| Crystal | Symmetry | Case | expt. | Functional | Calculated VBM–CBM gap [eV] |
|---|---|---|---|---|---|
| alpha-TeO₂ | - | - | optical gap 3.75 eV (α) | HSE06@PBE | 3.99 |
| BAl3As4 | Amm2 | +1.5% biaxial strain in the (100) plane | - | LDA | 0.27 |
| CaNa₂OF₂ | P4/mmm, No. 123 | [001] axis strained uniaxially by +0.5% | - | PBE+D3 | 2.19 |
| Mo₂S₃Se | P3m1, No. 156 | - | Mo2S3Se (alloy, P63/mmc): optical gap 1.79 eV (1 layer, photoluminescence) | r2SCAN | 0.80 |
| cubic TiSrO₃ | - | - | band gap 3.2 eV (bulk) | GW (G0W0 from PBE) | 3.31 |
| GaCo₂LiO₄ | C2/m, No. 12 | - | - | revPBE | 0.00 |
| AlN | F-43m, No. 216 | - | band gap 5.4 eV (zincblende, 0 K) | HSE06@PBE | 4.62 |
| CdS | P6₃mc, No. 186 | - | CdS (phase not stated): band gap 2.42 eV (direct, bulk) | rSCAN | 1.55 |